First-principles data

SrCo2O4 (Ama2), transition: Néel by r2SCAN+U fit to orders, Monte Carlo -> Néel point from a spin-model fit to magnetic orders 647 K
CsNaMn2As2 (P4/nmm), transition: Néel by r2SCAN+rVV10 fit to orders, Monte Carlo -> Néel point from a spin-model fit to magnetic orders 477 K
orthorhombic CoCsO2 (P212121), transition: Néel by r2SCAN+rVV10 fit to orders, Monte Carlo -> Néel point from a spin-model fit to magnetic orders 666 K [observed: CoCsO2 (Cmce): Néel temperature 423.7 K (by muon-spin relaxation)]
tetragonal Mn4NBr5 (I41/a), transition: Néel by r2SCAN+U+rVV10 fit to orders, Monte Carlo -> Néel point from a spin-model fit to magnetic orders 72 K
ε-FeO(OH) (Pmn21), transition: Néel by r2SCAN+U fit to orders, Monte Carlo -> Néel point from a spin-model fit to magnetic orders 490 K [observed: FeO(OH) (goethite (α), Pnma): Néel temperature 120 °C (approximate)]
monoclinic AlLuGd2S6 (P21/c), transition: Néel by r2SCAN fit to orders, Monte Carlo -> Néel point from a spin-model fit to magnetic orders 2 K
scacchite (MnCl2) (R-3m) by r2SCAN+U+rVV10 fit to orders, Monte Carlo -> Néel point from a spin-model fit to magnetic orders 8 K [observed: Néel temperature 2 K (complex magnetic order)]
monoclinic FeCoF6 (P2/m), transition: Néel by r2SCAN+U fit to orders, Monte Carlo -> Néel point from a spin-model fit to magnetic orders 558 K
Fe(OH)2F (Cc), transition: Néel by r2SCAN+U fit to orders, Monte Carlo -> Néel point from a spin-model fit to magnetic orders 427 K
monoclinic Fe3NiO5F (C2) by r2SCAN+U fit to orders, Monte Carlo -> Néel point from a spin-model fit to magnetic orders 709 K
perovskite VKF3, transition: Néel by r2SCAN+U fit to orders, Monte Carlo -> Néel point from a spin-model fit to magnetic orders 102 K [observed: Néel temperature 120 K (perovskite)]
cubic MnAgCl3 (Pm-3m) by r2SCAN+U+rVV10 fit to orders, Monte Carlo -> Néel point from a spin-model fit to magnetic orders 166 K